Calculated properties

HSE06@PBE predicts that the (11-20) w-AlN surface (4.7 Å thick film) has an electron affinity of 3.0 eV. In the lab, AlN (wurtzite, P63mc) shows an electron affinity of 1.9 eV (298 K).
PBEsol+D3(BJ) predicts that a sheet of ordered In0.5Ga0.5Se (R3m) (3-layer slab) (remark: doubtful) has an electron affinity of 4.5 eV.
r2SCAN+D3(BJ)-ATM predicts that the (010) surface of ScCu3In2O6 (C2/m) (9.8 Å film) has an electron affinity of 3.5 eV.
PBE0+D3(BJ)-ATM gives a sheet of Al4TeSeS2 (remark: doubtful) an electron affinity of 3.4 eV.
PBEsol gives the (100) surface of tetragonal WO3 (P4/ncc) (7.9 Å film) an electron affinity of 6.6 eV. When WO3 (P21/c) is measured, the electron affinity is 6.4 eV.
r2SCAN predicts that a (0001) film of Al2O3 (approximately 11 Å thick, with In on the outermost Al sites) has an electron affinity of 2.2 eV.
PBEsol gives the (11-20) SnCSi surface (P3m1) (7.3 Å thick film) an electron affinity of 4.6 eV.
PBE0@PBE gives a sheet of ordered W0.5Mo0.5Te2 (Cm) (2-layer slab) (remark: doubtful) an electron affinity of 3.2 eV.
HSE06 predicts that a sheet of SnBiSbTe4 (R3m) (layer number N = 1) (remark: doubtful) has an electron affinity of 4.2 eV.
HSE06@PBE predicts that a sheet of Pt4S4Te3Se (remark: doubtful) has an electron affinity of 5.0 eV.
LDA gives the (010) surface of HfZrO4 (Pc) (10.0 Å film) an electron affinity of 3.9 eV.
PBE+D3(BJ) gives the (110) RbCl surface (Pm-3m) (8.2 Å thick film) an electron affinity of 1.2 eV. Measurements on RbCl (Fm-3m) find an electron affinity of 0.5 eV (film, photoelectric yield with synchrotron radiation).
PBEsol predicts that the (010) GeSi2N4 surface (P21/m) (5.9 Å thick film) has an electron affinity of 4.5 eV.
revPBE gives the (010) surface of Pb2ZrTiO6 (Amm2) (16.0 Å film) an electron affinity of 2.8 eV.
HSE06 gives a sheet of SnSiS2Se2 (Pm) (1 layer) (remark: doubtful) an electron affinity of 5.3 eV.
HSE06@PBE gives a sheet of BiSb3Se2Te3S (remark: doubtful) an electron affinity of 4.2 eV.
PBEsol predicts that the (11-20) CuPt-ordered In0.5Ga0.5Sb surface (4.5 Å thick film) has an electron affinity of 3.8 eV.
PBE predicts that the (110) B1 MgO surface (14.9 Å thick film) has an electron affinity of 2.5 eV. Measurements on MgO (Fm-3m) find an electron affinity of 1.2 eV.
PBE predicts that a sheet of SnSSe (remark: doubtful) has an electron affinity of 5.1 eV.
r2SCAN predicts that the (110) B2 KCl surface (10.6 Å thick film) has an electron affinity of 0.8 eV. In experiments on KCl (Fm-3m), the electron affinity is 0.38 eV (single crystal, additively coloured crystal with K colloids, 300-450 C, assuming metal work function 2.2 eV, electronic conductivity temperature dependence).
revPBE predicts that a sheet of 2H-WTe2 (layer number N = 1) has an electron affinity of 3.3 eV.
HSE06 predicts that the (100) surface of BaCdPF (P4/nmm) (13.1 Å film) has an electron affinity of 2.2 eV.
PBE+D3(BJ) gives a sheet of ZrS2 (P63mc) (layer number N = 1) an electron affinity of 5.3 eV.
PBE predicts that the (110) zinc-blende AlP surface (9.7 Å thick film) has an electron affinity of 4.7 eV.
HSE03 gives a sheet of W3MoS6Se2 (Cm) (2 layers) (remark: doubtful) an electron affinity of 4.3 eV.
r2SCAN predicts that the (110) ordered Sc0.5Al0.5N surface (P4/mmm) (17.2 Å thick film) has an electron affinity of 2.3 eV.
HSE06@PBE gives a sheet of Hf3S5Te (R3) (layer number N = 1) (remark: doubtful) an electron affinity of 4.6 eV.
PBE predicts that the (11-20) ScNbCo2Sb2 surface (R3m) (8.3 Å thick film) has an electron affinity of 4.0 eV.
PBE predicts that a (11-20) film of GaP (thickness ≈ 8 Å) has an electron affinity of 3.8 eV.
r2SCAN gives a neutral indium vacancy defect in a sheet of ordered In0.5Ga0.5S (36 atoms/cell) (remark: doubtful) an electron affinity of 6.4 eV.
r2SCAN gives the (100) monoclinic Ga2O3 surface (12.1 Å thick film) an electron affinity of 4.8 eV. When the (100) surface of Ga2O3 (C2/m) is measured, the electron affinity is 4 eV (single crystal, (100) face, photoemission spectroscopy).
PBE+D3 gives the (100) InGaAlSb3 surface (Imm2) (11.1 Å thick film) an electron affinity of 4.1 eV.